Crystal	Space group	Case	experiment	Functional	Remark	Result
PbBr2 (lead(II) bromide)	Cmce	atomically thin sheet, 1 layer	bulk PbBr2 (Pnma): optical gap 3.93 eV (8 K, two-photon excitation spectroscopy)	DFT (LDA)	-	calculated band gap 2.6 eV
CoB	Pnma	(100) surface, 7.6 Å film	-	DFT-PBEsol	-	work function φ 4.4 eV
BaPbAlTaO6	I-4m2	N-for-O substitution (NO), 1 in 18	-	DFT-PBEsol	doubtful: the moment doesn't fit the electron count, so bands are partly filled on this k-mesh	total magnetic moment per cell 0.875 μ_B; highest spin moment of any atom 0.487 μ_B
Al2GeSiO7	Cm	(010) facet, 11.8 Å film	-	DFT-PBEsol	-	conduction band minimum below the vacuum level 4.2 eV
AgCuS (silver copper sulfide)	Cmcm	(100) facet, 5.9 Å film	-	DFT-PBEsol	-	γ_surf 0.4 J/m^2
Hf3Si3N8	R3	-	-	HSE06@PBE	-	calculated largest eigenvalue gap in the neighborhood of the Fermi level 4.028 eV; calculated energy gap between occupied and unoccupied states 4.028 eV
ordered LiTa0.5Nb0.5O3	R3	-	-	GW (G0W0@PBE)	-	calculated band gap 5.0 eV
ordered Sb2Se0.5Te2.5	P-1	neutral Se-on-Te antisite defect (SeTe) (site 1 of 3), 30-atom cell, from the pure elements	-	DFT-PBEsol	-	E_form -0.1 eV
AuCuAl4	I422	neutral Cu-on-Au antisite, 24-atom cell, from the pure elements	-	DFT-PBEsol	-	E_form 0.3 eV
Al2Ti	Fm-3m	(111) facet, 7.1 Å film	-	MACE-MPA-0 (machine-learned potential)	doubtful: the cells may differ in a second way, such as a distortion that only some of them made, so their differences needn't come from the stated change	γ_surf 0.7 J/m^2
GeSiN2O	Cm	Cl-for-O substitution (ClO) (next to 2 Si), 1 in 6	-	DFT-PBEsol	-	lattice parameter a 5.660 Å; b-axis length 9.462 Å; c lattice constant 5.016 Å; average nearest-neighbor distance at the 2-coordinate dopant site 2.248 Å; ΔV_atom/V_atom 4.790 %
GeSi5N8	Pm	Al substituting for Si (site 4 of 5), 1 in 10	-	PBE+D3	doubtful: the moment doesn't fit the electron count, so bands are partly filled on this k-mesh	total magnetic moment per cell 0.662 μ_B; highest spin moment of any atom 0.063 μ_B
PdSbSe	P2_13	neutral interstitial N (N_i), 24-atom cell, from the pure elements	-	AM05	doubtful: it includes the strain energy of another functional's geometry	E_form 2.8 eV
TiSn2Se6	P-3m1	neutral Li interstitial, 36-atom cell	-	PBE+D3(BJ)	-	largest displacement magnitude among host-lattice atoms 0.168 Å
AuCd3	Pm-3m	(111) facet, 9.8 Å film	-	DFT-PBE	doubtful: it includes the strain energy of another functional's geometry	γ_surf 0.3 J/m^2
HfSiC2	P6_3mc	-	-	DFT-PBEsol	-	calculated minimum vertical band gap 1.032 eV